DFT results

cubic thorium monoarsenide (space group Fm-3m, #225), NSP calculation
functional: r2SCAN
volume: 27.2 A^3/atom
measured: ThAs (Fm-3m): volume = 26.62 Å³/atom (diffraction)